First-principles data

* CdGeInSe$_{4}$Tl (space group I222, orthorhombic): PBEsol V/N 25.9 Å^3/atom
* Zn2Sn2BiAsSb2 (space group P1): PBEsol V/N 30.0 Å^3/atom
* iridium palladium germanide IrPdGe$_{2}$ (space group Pmn2$_{1}$, orthorhombic): HSE06 V/N 15.6 Å^3/atom
* ScFeAl$_{2}$ intermetallic (space group P4/mmm, tetragonal): r2SCAN V/N 15.9 Å^3/atom
* Pt$_{5}$Ni$_{4}$Cu intermetallic (space group P4/mmm, tetragonal): r2SCAN+rVV10 V/N 13.0 Å^3/atom
* AlAs$_{4}$Ga$_{5}$P$_{2}$ (space group C2/m, monoclinic): GFN1-xTB (tight binding) V/N 18.7 Å^3/atom
* indium gallium silicide In$_{8}$GaSi (space group P1, triclinic): HSE06 V/N 25.0 Å^3/atom
* Lu$_{4}$O$_{3}$S$_{5}$ (space group Cm, monoclinic): MACE-MPA-0+D3(BJ) (machine-learned potential) V/N 18.5 Å^3/atom
* ordered Rh$_{7}$Si$_{0.5}$Ge$_{0.5}$ (space group Fmm2, orthorhombic): PBEsol V/N 13.6 Å^3/atom
* W$_{7}$Mo$_{5}$ intermetallic (space group C2/m, monoclinic): PBEsol V/N 15.5 Å^3/atom
* silver thallium iodide AgTlI$_{2}$ (space group I4/mcm, tetragonal): PET-MAD-S 1.6 (machine-learned potential) V/N 34.4 Å^3/atom; vs experimental value: volume 33.30 Å³/atom (diffraction)
* Sn2TaSe6 (space group R-3): r2SCAN+D3(BJ) V/N 25.9 Å^3/atom
* lanthanum osmium gallium carbide LaOs$_{2}$Ga$_{2}$C (space group P4/mmm, tetragonal): PET-MAD-S 1.6 (machine-learned potential) V/N 16.2 Å^3/atom
* Lu$_{2}$Au$_{2}$Sn intermetallic (space group P4$_{2}$/mnm, tetragonal): PBEsol V/N 21.5 Å^3/atom
* AsC$_{6}$SbTi$_{8}$ (space group P2/m, monoclinic): PET-MAD-S 1.6 (machine-learned potential) V/N 12.2 Å^3/atom
* BaS$_{3}$Se$_{3}$Ta$_{2}$ (space group Cm, monoclinic): HSE06 V/N 28.3 Å^3/atom